DD-r2SCANH gives α-NaVO3 (C2/c) a theoretical electronic band gap of 6.4 eV. In the lab, it shows a band gap of 3.1 eV (powder, 295 K, diffuse reflectance).

phonons alone in PBEsol, with the spins held in order, at 300 K predicts that orthorhombic Ni₇Co₅ (#65) has an electron MFP for e-ph scattering ℓe-ph(300 K) of 70.4 nm and a ρph(300 K) of 2.00 μΩ·cm.

Boltzmann equation in r2SCAN+U predicts that rhombohedral NiMoB₂O₆ (#148) (temperature: 300) has a mean phonon Γ/ω at room temperature (r2SCAN+U BTE) of 0.91 % and a κC/(κP + κC) at room temperature (r2SCAN+U phonon BTE) of 1.32 %.

r2SCAN, for the best-conducting or the mean polarisation predicts that rhombohedral Zr₅C₃As₂ (#166) (remark: above a zero of ε1 at 1.19 eV that is too damped to count) has a lowest plasmon energy for the electric field along the most conductive direction or averaged over directions of 19.49 eV.

r2SCAN meta-GGA gives rhombohedral Ir₄Rh (#166) a density of 20.53 g cm⁻³, a signed distance to the hull of all other phases (positive above) of 9 meV per atom, an E_coh of 6.77 eV per atom and an electronic density of states at the Fermi level N(EF) of 1.01 per eV per atom.

HSE06 hybrid DFT predicts that δ-manganese orthogermanate has a mean free path above which phonons carry half of the heat at room temperature (Boltzmann transport, HSE06) of 16.6 nm and a Γ_4ph/Γ_total of heat-carrying modes (300 K, BTE, HSE06) of 6.0 %.

r2SCAN meta-GGA predicts that M-type yttrium tantalate has a highest Γ-point phonon frequency without LO–TO splitting of 820 cm⁻¹, a scattering efficiency S of the strongest band at Raman shifts from 120 to 400 cm⁻¹ of 142.9 10⁻⁹ per cm and steradian, a Raman area ratio A_peak/A_total (strongest peak within 120–400 cm⁻¹ over full spectrum) of 17 % and a Raman efficiency summed over all non-longitudinal modes between 120 and 400 cm⁻¹ of 400.7 10⁻⁹ per cm and steradian. Experiment gives YTaO4 (C2/c) a highest zone-centre phonon of 825 cm⁻¹ (powder, Raman at room temperature).

r2SCAN+rVV10 predicts that tetragonal BeSiSb₂ (#122) has a κL along the highest-κ direction at room temperature (r2SCAN, BTE) of 82.12 W/mK.

HSE06 hybrid DFT predicts that zinc-blende ZnSe (F-43m) has a theoretical minimum vertical gap between the valence and conduction bands of 2.33 eV, a density of 5.17 g cm⁻³ and a signed distance to the hull of all other phases (positive above) of -540 meV per atom. Experiment gives ZnSe (F-43m) a band gap of 2.67 eV (cubic, 300 K) and a density of 5.266 g/cm³.

r2SCAN+rVV10 gives monoclinic Ga₂In₂AuAg₃Te₈ (#3) a density of 6.27 g cm⁻³, a signed distance to the hull of all other phases (positive above) of 17 meV per atom and an E_coh of 3.08 eV per atom.

r2SCAN meta-GGA predicts that monoclinic In₄Ge₄Si₄AsP₃ (#4) has an ε_elec from r2SCAN of 12.14.

r2SCAN+rVV10 gives Li2BeSnTe4 (I-4) a net magnetic moment μ of 0.0 μB per atom.